First-principles data

Within r2SCAN+U+rVV10, botallackite (copper oxychloride) is found to have an AFM–PM transition temperature TN of 13 K, a mean-field transition temperature TMF of 27 K, a Curie–Weiss θ of -3.9 K, an energy span of the magnon dispersion of 22 meV, a maximum spin-wave velocity of 2.0 km s⁻¹ and a minimum spin-wave velocity of 1.0 km s⁻¹. As measured, Cu2(OH)3Cl (P21/m) has a Néel temperature of 7.2 K. Zr2TaRu5Si2 (P4/mbm) was studied in r2SCAN, where its closest Ru–Si contact distance equals 2.36 Å, its closest Ta–Ru contact distance equals 2.69 Å and its closest Zr–Si contact distance equals 2.78 Å. TaReSi (No. 46) was studied in r2SCAN, where its real part of the relative permittivity at 633 nm equals 19 and its ε2 at 633 nm equals 26. Within r2SCAN, CeMnAl2 (No. 63) is found to have a volume-normalised absorption cross-section of a small spherical particle in water over 400–700 nm of 12 μm²/μm³ and a volume-normalised absorption cross-section of a small spherical particle in water over 700–1350 nm of 4.0 μm²/μm³. RbZnIF2 (No. 63) was studied in r2SCAN+rVV10, where its hole effective mass along the a axis equals 1.1 m_0 and its mh* along c equals 1.6 m_0. Ca3Sn4 (No. 71) was studied in r2SCAN, where its unscreened Drude plasma frequency ħω_p equals 3.53 eV, its lowest unscreened intraband plasma energy over electric-field directions equals 3.08 eV, its lowest plasmon energy equals 12.12 eV, its solar absorptivity of the opaque material equals 53 %, its visible light transmission (VLT) through a 10 nm film equals 27 % and its energy width ΔE of the hyperbolic window equals 0.00 eV. Within r2SCAN, TiAgAu (No. 129) is found to have a real part of the relative permittivity at 633 nm of -9.6 and an ε2 at 633 nm of 23. ordered SrTe0.5Se0.5 (No. 160) was studied in r2SCAN+rVV10, where its Te 5s PDOS per atom integrated over occupied states equals 1.8, its tellurium 5s band centre (filled states only, valence band top at zero) equals -9.63 eV, its Te 5p PDOS per atom integrated over occupied states equals 5.4, its tellurium 5p band centre (filled states only, valence band top at zero) equals -1.18 eV, its Se 4p PDOS per atom integrated over occupied states equals 5.4 and its selenium 4p band centre (filled states only, valence band top at zero) equals -1.92 eV. PbCuAsO4 (No. 2) was studied in r2SCAN, where its average volume of lead atoms by Bader partitioning equals 23.5 Å^3, its average volume of copper atoms by Bader partitioning equals 17.4 Å^3, its average volume of arsenic atoms by Bader partitioning equals 7.5 Å^3 and its average volume of oxygen atoms by Bader partitioning equals 14.7 Å^3. MoF4 (Fmmm) was studied in r2SCAN+U+rVV10, where its CBM effective mass equals 6.70 m_0. Within r2SCAN, In3SnO6 (No. 148) is found to have a visible light transmission (VLT) through a 10 nm film of 98 %, an energy width ΔE of the hyperbolic window of 0.00 eV and a mean imaginary part of the interband dielectric function from 800 to 2500 nm of 0.08. Within r2SCAN, ScMo6S8 (No. 1) is found to have a ρλ product along the least favorable axis of 54.6 ×10⁻¹⁶ Ω m². Within r2SCAN+rVV10 shifted to the HSE06 gap, C30H32N6O2 (No. 2) is found to have a refractive index (589 nm, 40° from c) of 1.59, a refractive index n at 22° from [100] (λ = 589 nm) of 1.86 and a refractive index at 589 nm in a direction 34° from the b axis of 2.06. K2NaGdF6 (No. 225) was studied in r2SCAN, where its density-of-states mass of conduction electrons equals 1.2 m_0, its effective conduction band density of states (300 K) equals 3.2e+19 cm⁻³, its spacing of the two lowest conduction bands in the spin channel of the CBM equals 0.03 eV, its absolute energy difference between the majority- and minority-spin conduction band edges equals 0.08 eV, its effective mass of holes equals 26 m_0 and its mh* (DOS) equals 23 m_0. Within r2SCAN, BaRhP (No. 64) is found to have a DOS at EF of 0.79 per eV per atom. Within r2SCAN+U shifted to the HSE06 gap, Na2CoFeF8 (No. 65) is found to have an index of refraction for a-polarized light (589 nm) of 1.60, a b-axis refractive index at 589 nm of 1.44 and a refractive index at 589 nm for light polarized along c of 1.52.